compound	symmetry	case	experiment	method	remark	result
GeSi11	Pmm2	-	-	DFT (PBEsol)	-	atomic volume 20.3 Å³ per atom
InScN2	No. 156	-	-	DFT (PBEsol)	-	atomic volume 14.8 Å³ per atom
TaC	No. 160	-	-	rev-vdW-DF2	-	mean density of states in a window of roughly ±0.2 eV centred on E_F 0.348 states/eV per atom; ⟨v_F⟩ 3.193 10⁵ m/s
Rb2SnF6	P-3m1	on the lattice of Rb2GeF6	-	DFT (PBE)	-	wavenumber of the lowest-lying optical phonon at the Brillouin zone centre (negative if imaginary) 62.77 1/cm; mean electronic dielectric constant ε_∞ 2.178; orientationally averaged refractive index in the long-wavelength limit 1.476; Δn (n_e − n_o) -0.014
B2 NbRu	No. 221	-	-	DFT (PBEsol)	doubtful: the cell is unstable against strain in DFT	elastic stiffness constant C11 158.8 GPa; elastic stiffness constant C12 302.7 GPa; elastic stiffness constant C44 79.10 GPa
AlB3N4	No. 25	-	-	HSE06@PBE	-	calculated bandgap 4.10 eV
Na6CdBr8	Fm-3m	on the lattice of Na6CdCl8	-	DFT (PBEsol)	doubtful	hole effective mass m_h* harmonically averaged over directions 1.327 m_e
Hg4ZnSe5	No. 119	-	-	PBE+D3	-	calculated bandgap 0.00 eV
Ba2ZrTiO6	No. 38	(001) plane strained biaxially by -1.5%	-	hybrid DFT (HSE06)	-	calculated E_g (direct) 4.656 eV
Re2O4Cl5	No. 1	(001) plane strained biaxially by +1.5%	-	DFT (PBEsol)	doubtful	hole effective mass m_h* harmonically averaged over directions 5.495 m_e
AlBNSb	No. 25	cell parameters taken from AlBNAs	-	DFT (PBEsol)	-	mean density of states in a window of roughly ±0.2 eV centred on E_F 0.199 states/eV per atom; ⟨v_F⟩ 7.999 10⁵ m/s
Mg3ZnO4	P3m1	+1.5% biaxial strain in the (11-20) plane	-	PBE0	-	calculated E_g (direct) 4.528 eV
Ga3AlP2As2	I212121	-	-	DFT (PBE)	-	crystallographic density D_x 4.185 g/cm^3; mean nearest-neighbour distance 2.418 Å; unit-cell edge length a 5.621 Å; b-axis lattice constant 5.622 Å; lattice parameter c 22.50 Å
Hf3Zr2C2N3	No. 8	-	-	DFT (PBE)	-	shortest center-to-vertex distance in the Zr coordination polyhedron 2.286 Å; maximum first-shell bond length around zirconium 2.353 Å
Ba2CaHf3O9	No. 123	-	-	MACE-MPA-0 (machine-learned potential)	-	Hill-averaged shear modulus G_H 89.07 GPa; Hill-averaged Young's modulus 225.9 GPa; elastic stiffness constant C11 313.0 GPa; elastic stiffness constant C12 91.73 GPa; elastic stiffness constant C13 85.03 GPa; elastic stiffness constant C33 313.3 GPa
CuFeF4	No. 65	-	-	rSCAN	-	net magnetic moment μ 0.83 μB per atom
Rb6ClBr5	C2/m	-1% biaxial strain in the (100) plane	-	DFT (LDA)	-	calculated E_g (direct) 3.969 eV
Hf2ZrVO8	No. 65	(001) plane strained biaxially by -3.6%	-	MACE-MPA-0 (machine-learned potential)	-	atomic volume 11.8 Å³ per atom
cubic BaTiO3	-	-0.5% [110] uniaxial strain	unstrained BaTiO3 (P4mm): highest zone-centre phonon = 515 cm⁻¹ (single crystal, Raman)	DFT (r2SCAN)	without LO-TO splitting	highest optical phonon frequency at Γ 477 1/cm
BaCrO2	P4/mmm	-	-	PET-OMat-S (machine-learned potential)	-	atomic volume 16.4 Å³ per atom
Hg5SeTe4	I-4	-	-	Stillinger-Weber (force field)	-	atomic volume 32.5 Å³ per atom
ThPd2H2	No. 191	-	-	DFT (r2SCAN)	-	mean density of states in a window of roughly ±0.2 eV centred on E_F 0.399 states/eV per atom
TiNiSi2	No. 123	(001) in-plane biaxial strain of +3%, no out-of-plane cell relaxation	-	PET-OMat-S (machine-learned potential)	-	elastic strain energy 21.64 meV atom⁻¹; average in-plane stress (tensile positive) 8.340 GPa
tetragonal PbTiO3	-	(001) plane strained biaxially by -0.5%	-	GW (G₀W₀@LDA)	-	calculated E_g (direct) 4.327 eV